Calculated properties

revPBE run on 2H-MoSe2 (remark: it relaxed far from the starting structure) finished: static dielectric constant = 8.8; vs measured: static permittivity = 17.8 (2H, in the basal plane, infrared reflectivity)
DFT (PBE) run on 1T-PtS2 (remark: it relaxed far from the starting structure) finished: formation energy = -0.38 eV per atom; vs measured: formation enthalpy = -26.4 kcal/mol, or -0.382 eV/atom (298 K)
SCAN run on rocksalt NaCl finished: volume = 21.5 Å³ per atom; vs measured: volume = 22.43 Å³/atom (298 K, diffraction)
rVV10 run on Fe2P-type Pt2Ge (P-62m) finished: volume = 16.4 Å³ per atom
r2SCAN with spin-orbit coupling run on SrHI3O9 (P21/c), on the r2SCAN structure finished: theoretical band gap = 3.64 eV
HSE06+D3 run on filled skutterudite CeFe4P12 finished: formation energy = -0.63 eV per atom
r2SCAN, at 300 K with vibrations run on Fe2As (P4/nmm) finished: volume = 14.1 Å³ per atom; vs measured: volume = 13.10 Å³/atom (diffraction)
DFT (LDA) run on rocksalt LiCl (Fm-3m) finished: electronic permittivity = 3.18; vs measured: electronic permittivity = 2.78
vdW-DF2 run on La3CuGeSe7 (P63) finished: volume = 28.5 Å³ per atom; vs measured: volume = 25.46 Å³/atom (diffraction)
LAK run on Ba2CuTeO6 (C2/m), single point on the r2SCAN geometry finished: theoretical band gap = 1.53 eV
hybrid DFT (HSE06) run on ilmenite CoTiO3, after r2SCAN+U structural relaxation finished: theoretical least direct gap = 3.69 eV
AM05 run on K2AgVS4 (Fddd) finished: volume = 26.4 Å³ per atom; vs measured: volume = 26.18 Å³/atom (diffraction)
SCAN run on T′-phase Nd2CuO4 finished: lattice constant a = 3.936 Å, lattice constant c = 12.234 Å; vs measured: a = 3.949, c = 12.187 Å (293 K, diffraction)
PBE0 run on Ti2Ga (P63/mmc) finished: spin moment of Ti = 1.36 μB
SCAN run on HgIn2Te4 (I-42m) finished: theoretical least direct gap = 0.66 eV; vs measured: band gap = 0.9 eV (defect stannite, single crystal, 300 K, direct, E perpendicular to c, electroreflectance)
PBE0 run on K2Si2O5 (Cc) finished: lattice constant a = 16.677 Å, lattice constant b = 11.305 Å, lattice constant c = 10.035 Å, cell angle β = 116.66 degrees
r2SCANh run on NASICON-type RbTi2(PO4)3 finished: isotropic shear modulus = 64.5 GPa, isotropic Young's modulus = 166 GPa, isotropic Poisson's ratio = 0.291, elastic constant C11 = 185 GPa, elastic constant C12 = 76.2 GPa, elastic constant C13 = 114 GPa
DFT (LDA) run on CdIn2S4 (Fd-3m) finished: electronic permittivity = 7.51; vs measured: electronic permittivity = 6.5
RPBE run on La5Ge3 (P63/mcm) finished: volume = 31.6 Å³ per atom
r2SCAN+D3 run on KZn4(BO3)3 (P2/c) finished: theoretical band gap = 3.44 eV
B3LYP run on C40 TaSi2 (P6422) finished: formation energy = -0.22 eV per atom; vs measured: formation enthalpy = -28.466 kcal/mol (298 K)
DFT (PBEsol) run on Na2B8O13 (P21/c) finished: theoretical least direct gap = 5.44 eV
HSE06+D3 run on C15 TaV2 finished: spin moment of Ta = 0.03 μB, spin moment of V = 0.13 μB
BLYP run on YNiAl (P-62m) finished: volume = 18.9 Å³ per atom
vdW-DF-cx run on Cs3Bi2Br9 (P-3m1) finished: lattice constant a = 7.921 Å, lattice constant c = 9.819 Å; vs measured: a = 7.956, c = 9.841 Å (powder XRD)
vdW-DF3-opt2 run on Co3O4 (Fd-3m) finished: lattice constant a = 8.045 Å; vs measured: a = 8.084 Å (cubic spinel, powder XRD)
DFT (r2SCAN) run on HfAu2 (I4/mmm) finished: lattice constant a = 3.553 Å, lattice constant c = 8.723 Å; vs measured: a = 3.527, c = 8.663 Å (MoSi2 type)
DFT (r2SCAN) run on chalcopyrite CuAlSe2 finished: lattice constant a = 5.595 Å, lattice constant c = 11.049 Å; vs measured: a = 5.6, c = 10.9 Å (experimental value quoted from Hahn et al.)
LAK run on L12 FePd3 finished: magnetic moment = 1.10 μB per atom; vs measured: saturation moment per atom = 0.975 μB (Cu3Au type (L1_2))
PET-OMATPES (a learned potential that was trained on r2SCAN), at its own relaxed structure and not DFT's run on Th7Rh3 (P63mc) finished: formation energy = -0.62 eV per atom; vs measured: formation enthalpy = -757.3 kJ/mol (hexagonal, 298 K)
r2SCAN0 run on CuSiO3·H2O (R-3) finished: lattice constant a = 14.524 Å, lattice constant c = 7.715 Å; vs measured: a = 14.61, c = 7.8 Å (dioptase (phenacite type), 298 K, X-ray diffraction)
hybrid DFT (HSE06) run on tetragonal BiOBr (P4/nmm) finished: lattice constant a = 3.905 Å, lattice constant c = 9.183 Å; vs measured: a = 3.925 Å (powder)